First-principles data

- Y2Tl2SSe3 in P3m1, neutral Y vacancy (next to 6 Se), 32-atom cell, from the pure elements: DFT-PBEsol formation energy 6.98 eV
- Ga3In4N7 in R3m, rhombohedral, neutral missing nitrogen atom (site 5 of 7), 42-atom cell, from the pure elements: DFT-r2SCAN formation energy 1.57 eV
- La2Pt2Au in P4/mbm, neutral Au-on-La antisite, 30-atom cell: DFT-r2SCAN mean outward shift of the defect site's first shell of neighbours -0.145 Å, largest shift of a host atom 0.206 Å
- Sn4Pd2Sb in R-3m, rhombohedral: DFT-PBEsol density of states within about 0.4 eV of the Fermi level 0.474 states/eV per atom
- RhPt5, (100) film, about 10 Å thick: DFT (LDA) work function 5.97 eV
- Ti2NiO5 in Cmcm, orthorhombic, neutral missing oxygen atom (next to 2 Ni and 2 Ti), 48-atom cell: r2SCAN+rVV10 calculated widest gap near the Fermi level 0.823 eV, calculated gap between filled and empty levels 0.000 eV
- K2YO6I in Fm-3m, (110) surface, 11.6 Å film: DFT-HSE06 surface energy 1.21 J/m2
- TaHf2S4Te2 in Cm: optB88-vdW density of states within about 0.4 eV of the Fermi level 0.547 states/eV per atom
- NiMnSc2O6(0 1 0) slab in P2_1/c, monoclinic, 8.0 Å film: DFT-r2SCAN (remark: not the ground state) ionization potential 5.78 eV
- cubic zinc sulfide, manganese on the zinc site, 1 in 16: r2SCAN+rVV10 substitution energy -0.19 eV
- ReRa2AgS2O4 in I4/mmm, tetragonal: PET-MAD-S 1.6 (machine-learned potential) (remark: doubtful: the cell and its end members may not have kept one structure) energy of mixing from AgRa2ReO6 and AgRa2ReS6 in the Fm-3m structure 40.06 meV/atom
- Ga3Fe2(0001) slab in P-3m1, trigonal, 9.8 Å film: DFT-HSE06 density of states within about 0.2 eV of the Fermi level 0.326 states/eV per atom, spin polarisation near the Fermi level -16.22 %, largest spin moment on one atom 3.077 μB
- fluorite-type PtSn2 in Fm-3m, Ge substituting for Pt, 1 in 8: DFT-HSE06 (remark: doubtful) substitution energy 3.11 eV
- Sn5PbTe6(0 1 0) slab in C2/m, monoclinic, 13.4 Å film: PET-OMat-S (machine-learned potential) surface energy 0.20 J/m2
- Ni4Ru5CoRh2 in Cm, monoclinic: DFT-HSE06 density of states within about 0.4 eV of the Fermi level 0.498 states/eV per atom, spin polarisation near the Fermi level 5.65 %, largest spin moment on one atom 2.222 μB
- Cs2RuCl6 (cesium hexachlororuthenate(IV)) in Fm-3m, cubic, (1 1 0) surface, 14.3 Å film: r2SCAN+D3(BJ) (remark: doubtful: it includes the strain energy of another functional's geometry) surface energy 0.15 J/m2
- stibnite antimony trisulfide, vanadium on the antimony site (3-fold site), 6.25% V: r2SCAN+rVV10 calculated widest gap near the Fermi level 0.556 eV, calculated gap between filled and empty levels 0.556 eV [measured: undoped Sb2S3 (stibnite, orthorhombic, Pnma): band gap = 1.71 eV (powder, UV-vis reflectance)]
- SrMoO4 (strontium molybdate) in Cmcm, orthorhombic, (1 0 0) surface, 3.8 Å film: DFT-HSE06 surface energy 0.28 J/m2
- W3TaS5Se3 in Pm, monoclinic, neutral missing tungsten atom (next to 2 S and 4 Se), 24-atom cell: rVV10 (remark: doubtful: the average over energy may be far from the value at the Fermi level itself, and can even change the other way) density of states within about 0.4 eV of the Fermi level 0.178 states/eV per atom
- Zn6Y2Ge3(10-10) slab in P-62m, hexagonal, 12.9 Å film: DFT-PBEsol work function 3.86 eV
- Sc2C (discandium carbide) in P-3m1, trigonal, cobalt on the scandium site, 1 in 18: vdW-DF2 substitution energy 1.36 eV
- SrZn2Al2, (100) film, about 8 Å thick (on the ordered crystal's own axes): DFT-PBEsol lattice constant a 4.208 Å, lattice constant b 11.26 Å, mean distance to the nearest neighbour 2.681 Å, height between the outermost atoms 6.435 Å
- CoTaSi in Pnma, orthorhombic, neutral missing tantalum atom, 24-atom cell: DFT-r2SCAN density of states within about 0.4 eV of the Fermi level 0.575 states/eV per atom
- Eu3B2O6 in R-3c: DFT-r2SCAN largest spin moment on one atom 6.803 μB
- InAu3Sc2 in P-3m1, trigonal, neutral missing gold atom (next to 6 Au, 3 In and 5 Sc), 36-atom cell, from the pure elements: DFT-PBEsol formation energy 1.47 eV
- TiNiSnS3 in P21/m: PET-OMat-S (machine-learned potential) (remark: doubtful: it includes the strain energy of another functional's geometry) formation energy -0.80 eV/atom
- Zn2Ag2Ca in I4/mmm, tetragonal, gold on the silver site, 1 in 10: DFT-r2SCAN density of states within about 0.4 eV of the Fermi level 0.409 states/eV per atom
- NbTi2B4(0 1 0) slab in Immm, orthorhombic, 8.1 Å film: r2SCAN+SOC density of states within about 0.2 eV of the Fermi level 0.472 states/eV per atom
- Al5Ge in Cmmm, neutral Ge-on-Al antisite (site 1 of 3), 36-atom cell: DFT-r2SCAN density of states within about 0.4 eV of the Fermi level 0.373 states/eV per atom
- ZrTi2AgN in P4/mmm, neutral Ti vacancy, 30-atom cell: DFT-PBEsol density of states within about 0.4 eV of the Fermi level 0.866 states/eV per atom
- CoAuSn2 in P-3m1, Ru substituting for Co, 1 in 9: r2SCAN+rVV10 density of states within about 0.4 eV of the Fermi level 0.553 states/eV per atom
- RhIrFeSc(1 1 0) slab in F-43m, cubic, 4.4 Å film: BEEF-vdW calculated band gap 0.00 eV